DFT results

| crystal | space group | case | experiment | theory | remark | result |
|---|---|---|---|---|---|---|
| InGaO3 | R3c | (10-10) biaxial strain, ε = +2% | unstrained InGaO3 (β-Ga2O3 type, C2/m): band gap 3.3 eV (approximate) | r²SCAN | - | computed lowest direct band-gap energy E_dir 2.218 eV |
| wurtzite AlSb | - | (10-10) biaxial strain, ε = -1% | unstrained AlSb (F-43m): electronic permittivity 10.24 (300 K) | PBE | doubtful | mean electronic dielectric constant ε_∞ 11.65 |
| InGa2N2As | P3m1 | -3% (11-20) biaxial strain, out-of-plane dimension fixed | - | PET-MAD-S 1.6 (machine-learned potential) | - | strain energy per atom 27.44 meV/atom; ⟨σ_∥⟩ (tension positive) -9.643 GPa |
| GeSSe | - | 2D sheet | - | PBEsol | - | E_form -0.18 eV atom⁻¹ |
| monoclinic Ga2O3 | - | +2% [010] uniaxial strain | unstrained Ga2O3 (C2/m): volume 10.44 Å³/atom (273 K, diffraction) | PBEsol | - | cell volume per atom 10.8 Å³ per atom |
| NaCaAsO4 | Pnma | +4.5% (001) biaxial strain, out-of-plane dimension fixed | - | PET-OMat-S (machine-learned potential) | - | strain energy per atom 23.89 meV/atom; ⟨σ_∥⟩ (tension positive) 5.168 GPa |
| zinc-blende CdTe | F-43m | -1% [001] uniaxial strain | unstrained CdTe (F-43m): volume 34.01 Å³/atom (diffraction) | SCAN | - | cell volume per atom 34.4 Å³ per atom |
| Ag2TaNbO6 | R3 | (0001) biaxial strain, ε = +1.2% | - | PBEsol | - | m_e* 0.67 mₑ |
| alpha-Sn | - | - | volume 34.19 Å³/atom (diffraction) | PBEsol+D3(BJ) | - | cell volume per atom 33.8 Å³ per atom |
| 2H-AlN | - | -1% [0001] uniaxial strain | unstrained AlN (P63mc): band gap 6.02 eV (298 K, direct) | mBJ | - | computed bandgap 5.32 eV |
| KBiTiO4 | P4/nmm | - | - | LDA | doubtful: it includes the strain energy of another functional's geometry | E_form -2.43 eV atom⁻¹ |
| CaFCl | F-43m | - | - | RPBE | - | computed lowest direct band-gap energy E_dir 6.437 eV |
| Eu5NiSn3 | P63/mcm | - | - | PBE+U | - | unit-cell edge length a 9.955 angstrom; c lattice constant 6.729 angstrom |
| NiAs-type CrTe | P6_3/mmc | (11-20) biaxial strain, ε = -2.4% | unstrained CrTe (P63/mmc): saturation moment per atom 1.25 μB | PBE | - | net magnetization 1.62 μ_B/atom |
| TaMoS3Te | P3m1 | - | - | LDA | - | E_form -0.86 eV atom⁻¹ |
| TaNbC2 | R-3m | at 3 GPa | - | PET-OMat-S (machine-learned potential) | - | softest optical mode frequency at q = 0 (negative if unstable) 97.97 cm-1 |
| Ta2WC3 | C2/m | (001) biaxial strain, ε = -1% | - | PBEsol | - | computed bandgap 0.00 eV |
| lautite (CuAsS) | - | +2% (001) biaxial strain, out-of-plane dimension fixed | - | r²SCAN | - | density of states within about 0.4 eV of the Fermi energy 0.080 states/eV per atom; strain energy per atom 7.234 meV/atom; ⟨σ_∥⟩ (tension positive) 3.057 GPa |
| MgPbSe2 | R3m | - | - | PBEsol | - | theoretical density 5.116 g/cm^3; avg. NN distance r_NN 2.660 angstrom; unit-cell edge length a 4.265 angstrom; c lattice constant 24.07 angstrom; average distance from the Pb site to its 4 nearest neighbors 2.941 angstrom |
| SnSi7C4Ge4 | P3m1 | +1.6% (0001) biaxial strain, out-of-plane dimension fixed | - | GFN1-xTB (tight binding) | - | density of states within about 0.4 eV of the Fermi energy 0.071 states/eV per atom; strain energy per atom 6.375 meV/atom; ⟨σ_∥⟩ (tension positive) 3.671 GPa |
| Li3SrAlTe4 | P-43m | -2% biaxial strain in the (001) plane | - | PBE | - | cell volume per atom 31.2 Å³ per atom |
| CaZn3O4 | Amm2 | - | - | WC | - | computed bandgap 1.32 eV |
| Ga2AlSb3 | C2/m | (001) biaxial strain, ε = +2% | - | LDA | - | density of states within about 0.2 eV of the Fermi energy 0.369 states/eV per atom |
| SnSi2Ge3 | Imm2 | +2.4% biaxial strain in the (001) plane, other dimensions held | - | PBE | - | strain energy per atom 11.92 meV/atom; ⟨σ_∥⟩ (tension positive) 3.059 GPa |
| Ruddlesden-Popper Sr2SnO4 | I4/mmm | +2.4% biaxial strain in the (100) plane | unstrained Sr2SnO4 (K2MgF4 type, I4/mmm): a = 4.037, c = 12.53 Å | PBEsol | - | c lattice constant 12.86 angstrom; theoretical density 5.534 g/cm^3; avg. NN distance r_NN 2.169 angstrom; shortest Sr–neighbor distance in the first coordination shell 2.453 angstrom; longest Sr–neighbour distance in the first coordination sphere 2.453 angstrom; lattice strain Δd/d_0 of the (100) planes -1.184 % |
| tetragonal SrHfO3 | - | - | SrHfO3 (Pnma): band gap 6.1 eV (film, spectroscopic ellipsometry) | PBE0@PBE | - | computed lowest direct band-gap energy E_dir 6.726 eV |
| Zr2FeNi3 | R-3m | - | - | optB86b-vdW | - | net magnetization 0.13 μ_B/atom |
| ordered In0.5Al0.5P | P-4m2 | (001) biaxial strain, ε = +1% | In0.5Al0.5P (alloy, F-43m): refractive index 2.9251 (film, at 1735.21 nm, spectroscopic ellipsometry at 1.735 µm) | PBEsol | - | softest optical mode frequency at q = 0 (negative if unstable) 59.45 cm-1; mean electronic dielectric constant ε_∞ 9.670; n_∞ (orientational average) 3.110 |
| VTaO4 | Cmc2_1 | - | - | PBE+U | - | largest atomic spin magnetic moment 1.894 Bohr magnetons |
| Ta2NbSi6 | C222 | (100) biaxial strain, ε = +1.6% | - | revTPSS | - | density of states within about 0.2 eV of the Fermi energy 0.392 states/eV per atom; strain energy per atom 11.01 meV/atom; ⟨σ_∥⟩ (tension positive) 7.436 GPa |
| In3P2As | I-4m2 | (100) biaxial strain, ε = -1.6% | - | PET-OMat-S (machine-learned potential) | - | cell volume per atom 26.9 Å³ per atom |
| ordered VS0.5Se1.5 | P3m1 | (0001) biaxial strain, ε = -2% | - | optB86b-vdW | - | density of states within about 0.2 eV of the Fermi energy 0.537 states/eV per atom; spin polarisation in the vicinity of the Fermi level -10.86 %; largest atomic spin magnetic moment 0.720 Bohr magnetons |